Task: estimate the PET-MAD-S 1.6 (machine-learned potential) result for Au2CuSn3 (space group C2/m) (+1% biaxial strain in the (001) plane).
Answer: volume per atom 22 A^3/atom

Task: estimate the PBE+D3(BJ) result for WTaS3Se (space group Cm, #8).
Answer: formation energy from the elements -1.0 eV atom⁻¹

Task: estimate the PW91 result for WSiC2 (space group P3m1, #156) (remark: doubtful: it includes the strain energy of another functional's geometry).
Answer: formation energy from the elements 0.2 eV atom⁻¹

Task: estimate the PBEsol result for Y2Sc3N5 (space group C2/m, #12) (uniaxially strained by +1.6% along [100], zero transverse strain).
Answer: strain energy E_s 3.596 meV per atom and tension-positive uniaxial stress 5.977 GPa

Q: What does MACE-MPA-0 (machine-learned potential) give for TaNbO5 (space group Pmm2, #25) (+2.4% [100]/[010] shear strain)?
A: The strain energy E_s is 0.629 meV per atom and the σ_shear is 0.573 GPa.

Q: What does LDA give for Sr2LaNbO6 (space group Amm2, #38)?
A: The theoretical electronic band gap is 1.8 eV.

Task: estimate the optB88-vdW result for MoN (space group I4/mmm, #139).
Answer: volume per atom 12 A^3/atom
Measurements on MoN (P63mc) find a volume of 10.01 Å³/atom (diffraction).

Q: What does revPBE give for Hf3Si3N8 (space group C2, #5) (remark: doubtful: it includes the strain energy of another functional's geometry)?
A: The formation energy from the elements is -0.9 eV atom⁻¹.

Task: estimate the r²SCAN result for Ta2NbC3 (space group P-6m2) (-2% uniaxial strain along [0001]) (remark: doubtful: the k-mesh, or the interpolation on it, may be too coarse).
Answer: strain energy E_s 9.503 meV per atom and tension-positive uniaxial stress -12.96 GPa

Task: estimate the LDA result for PbSnO3 (space group Pm-3m, #221) (with the lattice vectors of PbTiO3).
Answer: theoretical smallest direct gap 2.938 eV
When unstrained PbSnO3 (Fd-3m) is measured, the band gap is 2.8 eV (powder, UV-vis diffuse reflectance).

Q: What does HSE06@PBE give for Bi2O2Se (space group I4/mmm, #139) (uniaxially strained by -4.5% along [001], zero transverse strain)?
A: The theoretical electronic band gap is 1.0 eV.

Task: estimate the GFN1-xTB (tight binding) result for ordered InP0.5As0.5 (space group F-43m, #216).
Answer: bulk modulus B_0 60 GPa

Task: estimate the PBE result for WVO4 (space group P21/c) (spins ferromagnetic).
Answer: a-axis length 5.564 Å, cell parameter along the b axis 4.731 Å, c lattice constant 5.604 Å, volumetric mass density 7.531 g/cc, mean nearest-neighbour (NN) spacing 1.969 Å and angle β between the conventional lattice vectors a and c 116.7 degrees

Q: What does PBE give for ZnCuO2 (space group P4/mmm, #123)?
A: The volumetric mass density is 6.413 g/cc, the mean nearest-neighbour (NN) spacing is 2.022 Å, the a-axis length is 3.802 Å, the c lattice constant is 2.882 Å and the mean Zn-site bond distance (CN = 8) is 2.386 Å.

Task: estimate the LDA result for Nb2Mo4IrPt (space group Pm) (+1.6% uniaxial strain along [010]).
Answer: density of states N(E) averaged over approximately E_F ± 0.2 eV 1.150 states/eV per atom, strain energy E_s 5.234 meV per atom and tension-positive uniaxial stress 6.680 GPa

Q: What does PBEsol give for ordered Ga0.5Al0.5Sb (space group P3m1, #156) (remark: without LO-TO splitting)?
A: The highest Γ-point phonon frequency is 316 1/cm.

Task: estimate the LDA result for ordered Ge0.5Si2.5N4 (space group I-4, #82) ((100) in-plane biaxial strain of +4.5%).
Answer: theoretical smallest direct gap 3.249 eV

Task: estimate the PBEsol result for FeCoPdCu (space group Pmmm, #47) ((001) in-plane biaxial strain of +1.5%).
Answer: a-axis length 3.535 Å, cell parameter along the b axis 3.694 Å, c lattice constant 3.750 Å, volumetric mass density 9.655 g/cc, mean nearest-neighbour (NN) spacing 2.556 Å and shortest Pd–neighbor distance in the first coordination shell 2.556 Å

Task: estimate the r²SCAN result for HfGeSi2O8 (space group Cmm2, #35).
Answer: theoretical smallest direct gap 3.375 eV

Task: estimate the PBEsol result for ordered TiSi0.5Ge0.5 (space group Pmmm, #47) (uniaxially strained by +1.6% along [100], zero transverse strain).
Answer: mean nearest-neighbour (NN) spacing 2.636 Å, shortest Ti–neighbor distance in the first coordination shell 2.636 Å and largest Ti–ligand distance in the first coordination shell 2.877 Å

Task: estimate the PBE result for chalcopyrite CuGaSe2 (space group I-42d) (+3% biaxial strain in the (001) plane, other dimensions held).
Answer: wavenumber of the lowest-lying optical phonon at the Brillouin zone centre (negative if imaginary) 63.30 1/cm

Task: estimate the WC result for Sr3ZrTi2O9 (space group P-3m1, #164).
Answer: average electron effective mass 0.56 m_e

Task: estimate the PBE result for Hf2Fe21C6 (space group Fm-3m).
Answer: a-axis length 10.59 Å

Q: What does PBE give for TiO2 (anatase) ((001) in-plane biaxial strain of +2.4%)?
A: The average electron effective mass is 0.60 m_e.
In the lab, unstrained TiO2 (anatase, I41/amd) shows an electron mass of 1 m_e (smallest effective mass, slightly oxygen-deficient).

Task: estimate the r²SCAN result for W2MoS6 (space group P3m1).
Answer: harmonic mean of the directional hole effective masses 0.711 m_e

Task: estimate the PBEsol result for GeWO5 (space group I4mm, #107).
Answer: volumetric mass density 4.953 g/cc, mean nearest-neighbour (NN) spacing 1.807 Å, a-axis length 5.056 Å, c lattice constant 8.825 Å and mean Ge-site bond distance (CN = 5) 1.814 Å

Task: estimate the optB88-vdW result for CdGeS2 (space group I4/mcm, #140) ((001) in-plane biaxial strain of +3.6%).
Answer: volume per atom 28 A^3/atom

Q: What does r²SCAN give for RuPd2Co3Si3 (space group Amm2, #38)?
A: The net magnetization is 0.4 Bohr magnetons per atom.

Task: estimate the CHGNet 0.3.0 (machine-learned potential) result for δ-WN ((11-20) biaxial strain, ε_∥ = -1.5%, ε_⊥ = 0).
Answer: strain energy E_s 9.926 meV per atom and average of the two in-plane principal stresses (tension taken as positive) -9.999 GPa

Task: estimate the PET-OMat-S (machine-learned potential) result for T2-V5B2Si (uniaxial [100] strain of -1.2%).
Answer: volume per atom 11 A^3/atom
In the lab, unstrained V5B2Si (I4/mcm) shows a volume of 11.38 Å³/atom (diffraction).

Task: estimate the PBEsol result for Rb2Au2Hf2PN3 (space group Fmm2, #42).
Answer: harmonic mean of the directional hole effective masses 0.394 m_e

Q: What does HSE06@PBE give for Ge2SiN4 (space group I-42d, #122) (uniaxial [100] strain of -1.5%)?
A: The theoretical smallest direct gap is 3.960 eV.